First-principles data

MoTiSr2O6 [#87]
functional: PBEsol+U
magnetic moment: 0.20 μB/atom

FeMnSr2O6 [#123], +1.6% biaxial strain in (100), no Poisson relaxation
functional: PW91
magnetic moment: 0.71 μB/atom

VNCl [#65]
functional: PBEsol+U
magnetic moment: 0.33 μB/atom

Ni8GdCaB2 [#191]
functional: PBE+U
magnetic moment: 0.60 μB/atom

MnRuLa2O6 [#225]
functional: PBE+U
magnetic moment: 0.49 μB/atom

MnFePd6 [Fm-3m], -1.5% biaxial strain in the (001) plane
functional: r²SCAN
magnetic moment: 1.16 μB/atom

RuZrSr2O6 [#87]
functional: SCAN
magnetic moment: 0.20 μB/atom

CrZrHfN3 [#107]
functional: PBE
magnetic moment: 0.42 μB/atom

MnMgSe2 [#115], at a pressure of 1.5 GPa
functional: PBE
magnetic moment: 0.00 μB/atom

Cr2MnAl3O9 [P21]
functional: r²SCAN
magnetic moment: 0.27 μB/atom

hcp Co [P63/mmc]
functional: r²SCAN
magnetic moment: 1.77 μB/atom
expt.: saturation moment per atom = 1.72 μB (bulk)

MnFePtNi9 [P4mm], +2.4% shear strain between [110] and [001]
functional: PBE
magnetic moment: 1.01 μB/atom

MnCdSeTe [#160], ε_[0001] = +1%, uniaxial
functional: SCAN
remark: not the ground state
magnetic moment: 1.25 μB/atom

NiRh2Sn [Fm-3m]
functional: rSCAN
magnetic moment: 0.31 μB/atom
expt.: saturation moment per atom = 0.15 μB (L2_1 Heusler, 4.2 K, in 66 kOe field)

Co2BeO3 [#44], -3% biaxial strain in (001), no Poisson relaxation
functional: AM05
magnetic moment: 0.00 μB/atom

cubic Laves phase TiBe2, at a pressure of 9 GPa
functional: PW91
magnetic moment: 0.37 μB/atom

Ca2HfRuO6 [C2/m], on the lattice of Sr2HfRuO6
functional: HSEsol
magnetic moment: 0.20 μB/atom

VBaO2S [#25], ε_[010] = +2.25%, uniaxial
functional: rev-vdW-DF2
magnetic moment: 0.17 μB/atom

stannite Cu2MnSnS4 [I-42m]
functional: PBEsol
magnetic moment: 0.60 μB/atom
expt.: saturation moment per atom = 0.5875 μB (in a saturating field, 1.4 K, vibrating-sample magnetometry)

ZrCuSiAs-type LaMnAsO [P4/nmm], at 4 GPa
functional: r²SCAN
magnetic moment: 0.00 μB/atom

BiFeO3 [C2/m]
functional: r²SCAN
remark: not the ground state
magnetic moment: 1.00 μB/atom
expt.: BiFeO3 (perovskite): saturation moment per atom = 0.01 μB (in a saturating field, 5 K, weak ferromagnetism of canted antiferromagnet, epitaxial film, SQUID magnetometry)

MnFe2Pt2Pd7 [Pmm2]
functional: PBE
magnetic moment: 1.10 μB/atom

TiAgCo2 [#187]
functional: SCAN
magnetic moment: 0.68 μB/atom

Ni (nickel) [#225]
functional: PBE
magnetic moment: 0.62 μB/atom
expt.: saturation moment per atom = 0.61 μB (fcc)